## manganese(II) telluride in P63/mmc, 2 GPa
GGA-PBEsol results
mean Fermi velocity: 3.013 10⁵ m/s
largest spin moment on one atom: 3.561 μB
measured: MnTe (NiAs type, P63/mmc) at ambient pressure: ordered moment 5 μB (for Mn)

## R-niobium(V) oxide in C2/m
GGA-PBE results
calculated band gap: 2.18 eV
measured: Nb2O5 (amorphous): band gap 3.4 eV

## Cs3Cu8Se6 in C2/m, +1% biaxial strain in the (001) plane
PET-OMat-S (machine-learned potential) results
volume: 23.2 Å³/atom
measured: unstrained Cs3Cu8Se6 (C2/m): volume 22.98 Å³/atom (diffraction)

## SrCu2Ge2 in I4/mmm
DFT-LDA results
volume: 17.5 Å³/atom

## BaMnP2O8 in P-3m1
PBE+U results
largest spin moment on one atom: 3.140 μB

## SnTiTe4 in P2/m
rev-vdW-DF2 results
density: 6.280 g/cm³
mean distance to the nearest neighbour: 2.808 Å
lattice constant a: 6.281 Å
lattice constant b: 3.881 Å
lattice constant c: 7.353 Å
β of the conventional cell: 92.94 °

## WCoP in Pnma, sheared by +5.4% between the [001] and [100] axes
GGA-PBE results
calculated band gap: 0.00 eV

## Zn2MgO3 in Cc, uniaxial strain ∥ [001]: -1.5%
GGA-PBEsol results
volume: 11.8 Å³/atom

## Al3ScN4 in Cm
SCAN results
calculated band gap: 4.27 eV

## Nb2HfN3 in P-3m1, in the HfZr2N3 lattice
GGA-PBE results
density of states within about 0.2 eV of the Fermi level: 0.459 states/eV per atom

## ZnMg in Pmma
r²SCAN results
remark: without LO-TO splitting
highest zone-center phonon frequency: 285 cm-1

## CdHgTe2 in P3m1, +1% biaxial strain in the (0001) plane
PET-OMat-S+D3(BJ) (machine-learned potential) results
lowest optical phonon at the zone centre (negative if imaginary): 20.88 cm⁻¹

## MgNaP in P63mc, under biaxial strain of +2.25% in the (0001) plane
DFT-LDA results
lattice constant a: 4.340 Å
lattice constant c: 8.955 Å
density: 1.779 g/cm³
mean distance to the nearest neighbour: 2.637 Å
shortest distance from Mg to its first shell of neighbours: 2.531 Å
longest distance from Mg to its first shell of neighbours: 2.531 Å

## Al2Ga3InAs6 in C2, sheared by +5.4% between the [001] and [010] axes
GGA-PBE results
calculated band gap: 0.34 eV

## Ti3HfO8 in C222, uniaxial strain ∥ [100]: +2.25%
DFT-LDA results
remark: doubtful
hole mass (harmonic mean over directions): 2.054 m_e

## TaYBr7Cl in P1, under biaxial strain of -2.4% in the (100) plane
optB88-vdW results
calculated band gap: 1.47 eV